Simulation summary

Task: estimate the r2SCAN meta-GGA result for ScInSe2O6F2 [Pm] (remark: without LO-TO splitting).
Answer: ω_max(Γ) 872 1/cm

Task: estimate the DFT (PBEsol) result for CsLaTl2I6 [R3] (keeping the RbLaTl2I6 lattice).
Answer: frequency of the lowest Γ-point optical mode (negative values denote imaginary frequencies) 21.61 1/cm

Task: estimate the MACE-MPA-0+D3(BJ) (machine-learned potential) result for Ba2LuO3Br [P4/nmm].
Answer: compression modulus 63 GPa

Task: estimate the vdW-DF3-opt2 result for MgMoO4 [I41/a].
Answer: computed minimum direct band gap 2.312 eV
In experiments on MgMoO4 (C2/m), the optical gap is 4.97 eV (the energy at which the edge's Urbach tails converge, from 100 to 500 K, by optical absorption, on a single crystal).

Q: What does PET-OMat-S (machine-learned potential) give for TaRu2Co [P4/mmm]?
A: The frequency of the lowest Γ-point optical mode (negative values denote imaginary frequencies) is 118.0 1/cm.

Task: estimate the DFT (PBEsol) result for Al2Se2Te [I41md] (ε_[100] = -1.5%, uniaxial) (remark: without LO-TO splitting).
Answer: ω_max(Γ) 429 1/cm

Task: estimate the DFT (PBEsol) result for LaAuSi [P63mc].
Answer: formation energy from the elements -0.88 eV/atom

Task: estimate the r2SCAN+SOC result for AgCu2Al4 [Cmmm].
Answer: average DOS within approximately ±0.2 eV of the Fermi level 0.263 states/eV per atom